Calculated properties

Compound, Symmetry, Case, experiment, Method, Remark, Result
TiNbAl6, C2/m, "Ga substituting for Al (next to 8 Al, 1 Nb and 3 Ti), 1 in 18", -, GGA-PBEsol, -, substitution energy -0.01 eV
MgNiO₂, R3̄m, -, -, PBE0, -, calculated widest gap near the Fermi level 5.336 eV; calculated gap between filled and empty levels 5.336 eV; largest spin moment on one atom 1.705 μB
cubic perovskite strontium zirconium oxide, -, -, SrZrO3 (Pnma): volume 13.79 Å³/atom (diffraction), PET-OMAD-S (machine-learned potential), -, volume 14.1 Å³ per atom
ordered Ge₀.₅Si₄.₅C, P1, -, -, optB88-vdW, -, density of states within about 0.4 eV of the Fermi level 0.101 states/eV per atom
lithium hydride, Fm3̄m, "Na on the Li site (Na_Li), 1-in-27 replacement", -, PET-OMAD-S (machine-learned potential), -, substitution energy 0.96 eV
ordered Al₀.₅Ga₀.₅As(112̄0) surface, P3m1, 8.0 Å thin film, -, PBE+D3(BJ), doubtful: it includes the strain energy of another functional's geometry, surface energy 0.83 J/m²
S-phase MgCuAl₂(001) surface, -, 10.6 Å thin film, -, GGA-PBE, -, density of states within about 0.2 eV of the Fermi level 0.407 states/eV per atom
HfZr2SnS8, Cm, "sheet, 1 layer", -, r2SCAN+rVV10, doubtful: it includes the strain energy of another functional's geometry, energy of formation -1.46 eV per atom
LuAgSe₂, P2₁2₁2₁, -, -, GGA-PBEsol, -, volume 22.8 Å³ per atom
ordered KTa₀.₅Nb₀.₅O₃, Fm3̄m, -, KTa0.5Nb0.5O3 (alloy): band gap 3.6 eV, PBE0@PBE, -, calculated widest gap near the Fermi level 4.262 eV; calculated gap between filled and empty levels 4.262 eV
Al2CO, R3m, "(11-20) surface, 8.1 Å film", -, GGA-PBE, -, ionization potential 4.85 eV
α-gallium(II) telluride, -, "neutral Ga antisite on the Te site (Ga_Te) (site 2 of 3), 36 atoms per supercell", -, PBE+D3(BJ), -, mean outward shift of the defect site's first shell of neighbours -0.068 Å; largest shift of a host atom 0.284 Å
BeCd₄Se₂Te₃, Cm, -, -, rSCAN, -, calculated band gap 1.04 eV
LaCu2, P6/mmm, "(11-20) surface, 8.5 Å film", -, PBE+D4, doubtful: it includes the strain energy of another functional's geometry, surface energy 1.43 J/m²
3R-molybdenum diselenide, -, "sheet, 3-layer stack", -, PBE+D3(BJ), -, mean distance to the nearest neighbour 2.527 Å; height between the outermost atoms 16.05 Å; mean spacing of the layers 6.348 Å
In₃Sb₃SeTe₂S₆, Cm, -, -, MACE-MPA-0+D3(BJ) (machine-learned potential), -, volume 25.1 Å³ per atom